DFT results

When the (10-10) surface of TiPdGe [P-62m] (15.1 Å film) is calculated with PBEsol, the electronic density of states near the Fermi level (within about 0.2 eV) is 0.752 states/eV per atom. We ran PBE on the (001) surface of MnP-type platinum monogermanide (12.2 Å thin film) and found that its surface energy γ is 1.12 J/m^2. When BiInTe3 [C2/m] is calculated with PBEsol+D3(BJ), the calculated band gap is 0.00 eV. We ran r2SCAN on ordered Ti0.5Zr0.5Sn0.5Si0.5O4 [P-1] (remark: doubtful: it includes the strain energy of another functional's geometry) and found that its ΔH_f is -2.86 eV/atom. We ran HSE06 on an isolated sheet of HfSn3S8 and found that its valence band maximum below the vacuum level is 7.26 eV. We ran r2SCAN on ordered BaZn0.5Cd0.5OSe [Pm] and found that its ΔH_f is -1.79 eV/atom. Measurements on GaSe (P63/mmc) find a band gap of 2.3 eV (film, 3 layers, 77 K, scanning tunnelling spectroscopy). We ran PBE0@PBE on an isolated sheet of beta-gallium monoselenide (2 ML) and found that its calculated band gap is 2.95 eV. When the (001) surface of Sc2InN3 [Immm] (19.4 Å film) is calculated with LDA (remark: doubtful: it includes the strain energy of another functional's geometry), the surface energy γ is 3.03 J/m^2. When FeCoAs2 [Pmn2_1] is calculated with MACE-MPA-0 (machine-learned potential), the atomic volume is 13.4 Å3/atom. In experiments on the (110) surface of TiC (Fm-3m), the work function is 3.7 eV ((110) face). When the (110) surface of rock-salt titanium(IV) carbide (9.1 Å thin film) is calculated with PBE, the work function is 3.79 eV. We ran r2SCAN+D3(BJ) on ZrSn3Se3S5 [P1] and found that its atomic volume is 24.3 Å3/atom. When the (11-20) surface of Ga2AlP3 [P3m1] (9.7 Å thin film) is calculated with PBE, the E_vac − E_CBM is 4.42 eV. We ran PBE+D3(BJ) on an isolated sheet of BiSbTe3 [C2/m] (2 ML) and found that its E_vac − E_CBM is 4.35 eV. We ran PBEsol on a neutral Cu vacancy in AlCu [P4/mmm] (under +1.5% of biaxial strain in the (001) plane, 32-atom cell) and found that its electronic density of states near the Fermi level (within about 0.4 eV) is 0.299 states/eV per atom. Measurements on bulk In2Ge2O7 (C2/m) find a band gap of 4.43 eV. We ran PBE0@PBE on the (110) surface of thortveitite-type indium digermanate [C2/m] (15.7 Å thin film) and found that its calculated band gap is 4.12 eV. When the (010) surface of ordered In0.25Ga0.75N [Cm] (6.5 Å thin film) is calculated with r2SCAN+D3(BJ), the valence band maximum below the vacuum level is 5.86 eV. When a neutral vacancy on the Mo sublattice (site 1 of 2) in NbMo3S8 [P-6m2] (36-site supercell, all Δμ = 0 relative to the elemental phases) is calculated with MACE-MPA-0 (machine-learned potential) (remark: doubtful: it includes the strain energy of another functional's geometry), the formation energy is 5.30 eV. We ran PBEsol on Zn replacing Cu in TiCuAl [P3m1] (with 25% zinc) and found that its calculated gap between the highest occupied and lowest unoccupied levels is 0.000 eV. When bulk SiC (cubic, F-43m) is measured, the smallest direct gap is 6.0 eV (300 K). When the (10-10) surface of 2H-carborundum [P6_3mc] (slab thickness 10.7 Å, H-passivated) is calculated with PBE, the calculated min. direct gap is 3.039 eV. When YInGa4Al2N8 [Pm] is calculated with PBEsol, the calculated band gap is 1.45 eV. We ran r2SCAN on a neutral Cu interstitial in NaSbTe2 [R-3m] (28-atom cell) (remark: doubtful) and found that its net spin magnetic moment per cell is 0.485 μ_B and its maximum site-projected spin moment is 0.038 μ_B. When the (100) surface of PbSn4 [I-4m2] (7.0 Å thin film) is calculated with PBEsol, the surface energy γ is 0.43 J/m^2. We ran r2SCAN+rVV10 on the (010) surface of GaAlO3 [Cc] (5.6 Å thin film) and found that its valence band maximum below the vacuum level is 7.35 eV. We ran PBE on a neutral Mg interstitial in MgZnSSe [P3m1] (36-atom cell) and found that its maximum displacement of a host atom from its unrelaxed position is 2.560 angstrom.